- BeBi₁₈CIn₄Zr₃₀ in P31m, trigonal: r2SCAN meta-GGA formation energy -0.47 eV/atom
- S₃₈Ta₆TiV₁₂W in P3, trigonal: r2SCAN meta-GGA calculated band gap 0.00 eV
- Hg32Be7RhSe40 in P-4: r2SCAN+rVV10 shear modulus 17 GPa, Young's modulus 46 GPa
- portlandite (CaH₂O₂): a hybrid's calculation of manganese's light (HSE06 ΔSCF on r2SCAN+U's structure, scaled to measurement) energy of Mn²⁺'s emission 1.66 eV
- GaSe in P3̄m1, trigonal: r2SCAN+rVV10 net magnetic moment 0.00 μB/atom
- S₂V in R3, rhombohedral: r2SCAN+rVV10 density 3.48 g/cm³, energy above competing phases 36 meV/atom, cohesive energy 4.72 eV/atom, states at Fermi level 0.25 per eV per atom
- GeNa₂Se₃ in P2₁/c, monoclinic: r2SCAN+rVV10 volume 25.9 Å³/atom
- Ba2Nb2O7 in Cmc21, (010) surface: r2SCAN+rVV10 ionization energy 7.32 eV
- Ga2AlRhO6 in P21/m, carriers: electrons: HSE06 with spin-orbit coupling where it matters, at 300 K density-of-states mass of the electrons in HSE06 2.82 mₑ
- (0001)-oriented LiN₂Re surface in P6₃/mmc, hexagonal: r2SCAN meta-GGA (remark: may be polar) surface energy 2.66 J/m2
- Nb₅O₈Rb₂ in P4/mmm, tetragonal: r2SCAN meta-GGA net magnetic moment 0.00 μB/atom
- CuGeSbTe in R3̄m, rhombohedral: r2SCAN+rVV10 density 6.05 g/cm³, energy above competing phases 119 meV/atom, cohesive energy 3.31 eV/atom, states at Fermi level 0.24 per eV per atom
- Al₂₃B₈GeN₃₂ in P1, triclinic: r2SCAN meta-GGA net magnetic moment 0.00 μB/atom
- Hf2TaO2N in Amm2, (010) surface: r2SCAN meta-GGA work function 3.67 eV
- (100)-oriented Dy₂O₃ surface in Pbcn, orthorhombic: r2SCAN meta-GGA (remark: 4f levels left out) ionization energy 4.67 eV
- NaCu2Ta4O12 in Immm: HSE06 hybrid DFT net magnetic moment 0.05 μB/atom